| Compound | Symmetry | experiment | Functional | Result |
|---|---|---|---|---|
| LiSrScN$_{2}$ | No. 14 | - | hybrid DFT (HSE06) | calculated E$_{g}$ (direct) 3.23 eV; calculated band gap including spin-orbit coupling 3.20 eV |
| Ba2Cd3O5 | C2/m | - | hybrid DFT (HSE06) | calculated E$_{g}$ (direct) 2.37 eV; calculated band gap including spin-orbit coupling 1.78 eV |
| LiAg$_{2}$SbS$_{4}$ | No. 82 | - | hybrid DFT (HSE06) | calculated E$_{g}$ (direct) 1.85 eV |
| Cs$_{2}$CaGeCl$_{6}$ | No. 225 | - | hybrid DFT (HSE06) | calculated E$_{g}$ (direct) 4.73 eV; calculated band gap including spin-orbit coupling 4.71 eV |
| ordered BeSe$_{0.75}$S$_{0.25}$ | No. 186 | - | hybrid DFT (HSE06) | calculated E$_{g}$ (direct) 4.30 eV; calculated band gap including spin-orbit coupling 4.04 eV; density 3.87 g cm⁻³; E$_{compound}$ − E$_{competing}$ phases 15 meV per atom |
| tetragonal barium molybdate | - | optical gap = 4.43 eV (at an unstated temperature, by optical absorption, on a single crystal), density = 4.975 g/cm³ (298 K) | r²SCANh | calculated E$_{g}$ (direct) 5.44 eV; density 4.93 g cm⁻³; E$_{compound}$ − E$_{competing}$ phases -119 meV per atom |
| K$_{12}$SiTe$_{3}$F$_{10}$ | No. 166 | - | hybrid DFT (HSE06) | calculated E$_{g}$ (direct) 3.40 eV; calculated band gap including spin-orbit coupling 3.18 eV; density 2.91 g cm⁻³; E$_{compound}$ − E$_{competing}$ phases 10 meV per atom |
| SrZn3S4 | I-42m | - | r²SCAN+rVV10 | calculated E$_{g}$ (direct) 1.71 eV |
| BaSr2(AsO4)2 | R-3m | - | hybrid DFT (HSE06) | calculated E$_{g}$ (direct) 6.14 eV |
| Ag$_{16}$Cd$_{7}$Mn$_{2}$Sn$_{7}$Te$_{24}$S$_{6}$I$_{2}$ | No. 8 | - | hybrid DFT (HSE06) | calculated E$_{g}$ (direct) 0.74 eV |
| ordered Hg$_{0.25}$Cd$_{0.75}$O | No. 31 | - | hybrid DFT (HSE06) | calculated E$_{g}$ (direct) 0.60 eV; calculated band gap including spin-orbit coupling 0.55 eV |
| Mo$_{4}$As$_{3}$S$_{8}$ | No. 147 | - | hybrid DFT (HSE06) | calculated E$_{g}$ (direct) 1.95 eV; calculated band gap including spin-orbit coupling 1.10 eV |
| Ta$_{4}$Mo$_{2}$Re$_{2}$O$_{23}$ | No. 155 | - | hybrid DFT (HSE06) | calculated E$_{g}$ (direct) 2.85 eV |
| TlScW$_{2}$O$_{8}$ | No. 13 | - | hybrid DFT (HSE06) | calculated E$_{g}$ (direct) 3.70 eV; calculated band gap including spin-orbit coupling 3.66 eV |
| 1T-VCl2 | P-3m1 | - | r²SCAN+rVV10 | calculated E$_{g}$ (direct) 2.54 eV |
| AlSi6C6NH | P-3m1 | - | hybrid DFT (HSE06) | calculated E$_{g}$ (direct) 2.34 eV |
| BaNi2(AsO4)2 | R-3 | - | r²SCAN+U+rVV10 | calculated E$_{g}$ (direct) 3.74 eV |
| Na$_{2}$AcNiAl$_{21}$O$_{35}$ | No. 2 | - | hybrid DFT (HSE06) | calculated E$_{g}$ (direct) 5.09 eV |
| AlSi$_{4}$C$_{4}$N | No. 31 | - | DFT (r2SCAN) | calculated E$_{g}$ (direct) 1.79 eV |
| silicon monoselenide | No. 63 | - | hybrid DFT (HSE06) | calculated E$_{g}$ (direct) 0.60 eV; calculated band gap including spin-orbit coupling 0.51 eV |
| NbReO6 | P21 | - | hybrid DFT (HSE06) | calculated E$_{g}$ (direct) 3.48 eV; calculated band gap including spin-orbit coupling 3.21 eV |
| HfMo$_{6}$S$_{14}$Cl$_{12}$ | No. 12 | - | r²SCAN+D4 | calculated E$_{g}$ (direct) 2.10 eV |
| Be$_{5}$TiN$_{4}$ | No. 58 | - | hybrid DFT (HSE06) | calculated E$_{g}$ (direct) 1.75 eV |
| ordered Cd$_{0.25}$Zn$_{0.75}$Se | No. 121 | Cd0.25Zn0.75Se (alloy, F-43m): band gap = 2.46 eV (film, 15 K, photoluminescence) | hybrid DFT (HSE06) | calculated E$_{g}$ (direct) 2.16 eV; calculated band gap including spin-orbit coupling 2.02 eV |
| Ga$_{5}$IrSi$_{3}$O$_{15}$ | No. 11 | - | hybrid DFT (HSE06) | calculated E$_{g}$ (direct) 3.19 eV; calculated band gap including spin-orbit coupling 2.95 eV; density 5.22 g cm⁻³; E$_{compound}$ − E$_{competing}$ phases 61 meV per atom |
| CdThSe$_{3}$ | No. 63 | - | hybrid DFT (HSE06) | calculated E$_{g}$ (direct) 1.71 eV; calculated band gap including spin-orbit coupling 1.62 eV |
| Rb2CaHgF6 | P21/m | - | hybrid DFT (HSE06) | calculated E$_{g}$ (direct) 4.55 eV; calculated band gap including spin-orbit coupling 4.27 eV |
| HgCrO4 | Pmn21 | - | r²SCAN+U | calculated E$_{g}$ (direct) 2.51 eV |
| Tl$_{3}$Ga$_{3}$(TeO$_{6}$)(AsO$_{4}$)$_{2}$ | No. 150 | - | hybrid DFT (HSE06) | calculated E$_{g}$ (direct) 3.62 eV; calculated band gap including spin-orbit coupling 3.57 eV; density 6.39 g cm⁻³; E$_{compound}$ − E$_{competing}$ phases 18 meV per atom |
| CsNbTeO$_{6}$ | No. 149 | - | hybrid DFT (HSE06) | calculated E$_{g}$ (direct) 3.54 eV |
| K$_{2}$Sn$_{2}$O$_{3}$ | No. 134 | - | hybrid DFT (HSE06) | calculated E$_{g}$ (direct) 1.91 eV; calculated band gap including spin-orbit coupling 1.89 eV |
| MgAl2GeO6 | Imma | - | hybrid DFT (HSE06) | calculated E$_{g}$ (direct) 5.31 eV; density 4.25 g cm⁻³; E$_{compound}$ − E$_{competing}$ phases 73 meV per atom |